Computed values

r2SCAN run on ordered MgS0.5Se0.5 [R-3m, no. 166], (0001)-plane biaxial strain: -0.5% (remark: without LO-TO splitting) finished: highest optical phonon frequency at Γ = 354 cm^-1
PET-OMat-S+D3(BJ) (machine-learned potential) run on Cs4Na2AsP [P-6m2] (remark: without LO-TO splitting) finished: highest optical phonon frequency at Γ = 168 cm^-1
PBEsol run on FrLiHgS2 [I-4m2] (remark: without LO-TO splitting) finished: highest optical phonon frequency at Γ = 300 cm^-1
PBEsol run on HgTlAlSeTe3 [P1, no. 1] (remark: without LO-TO splitting) finished: highest optical phonon frequency at Γ = 337 cm^-1
PET-OMAD-S (machine-learned potential) run on ScGaAl2N4 (scandium gallium aluminum nitride) [Cmmm, no. 65], under uniaxial strain of +1.5% in the [100] direction (remark: without LO-TO splitting) finished: highest optical phonon frequency at Γ = 733 cm^-1
HSE06 run on SrGaN [P4/nmm], -3% uniaxial strain along [100] (remark: without LO-TO splitting) finished: highest optical phonon frequency at Γ = 717 cm^-1
MACE-MPA-0 (machine-learned potential) run on intermetallic Hf3Cu2 [I4/mmm, no. 139], P = 4 GPa (remark: without LO-TO splitting) finished: highest optical phonon frequency at Γ = 166 cm^-1
PBEsol run on pyrochlore Lu2Ti2O7 [Fd-3m], +0.5% biaxial strain in the (001) plane (remark: without LO-TO splitting) finished: highest optical phonon frequency at Γ = 783 cm^-1
PBEsol run on intermetallic Rh3Al5 [P-6m2, no. 187] (remark: without LO-TO splitting) finished: highest optical phonon frequency at Γ = 373 cm^-1
HISS run on ScNb2Zn [P4/mmm] (remark: without LO-TO splitting) finished: highest optical phonon frequency at Γ = 261 cm^-1
r2SCAN run on ordered AlP0.25Sb0.75 [I-42m, no. 121], at the lattice parameters of Al4AsSb3 (remark: without LO-TO splitting) finished: highest optical phonon frequency at Γ = 372 cm^-1
vdW-DF3-opt1 run on hexagonal close-packed palladium (remark: without LO-TO splitting) finished: highest optical phonon frequency at Γ = 223 cm^-1
PBEsol run on Ta6C5 [C2/m], +2% biaxial strain in the (001) plane, other dimensions held (remark: without LO-TO splitting) finished: highest optical phonon frequency at Γ = 722 cm^-1
vdW-DF3-opt1 run on ordered Sn0.5Ge0.5 [P-3m1, no. 164], P = 1 GPa (remark: without LO-TO splitting) finished: highest optical phonon frequency at Γ = 237 cm^-1
rev-vdW-DF2 run on B1 cadmium oxide (remark: without LO-TO splitting) finished: highest optical phonon frequency at Γ = 257 cm^-1 [measured: highest zone-centre phonon 262 cm⁻¹ (rocksalt, infrared measurements)]
PET-OMAD-S (machine-learned potential) run on ZrGe (zirconium monogermanide) [Cmcm, no. 63], (001)-plane biaxial strain: +3%, cell clamped out of plane (remark: without LO-TO splitting) finished: highest optical phonon frequency at Γ = 229 cm^-1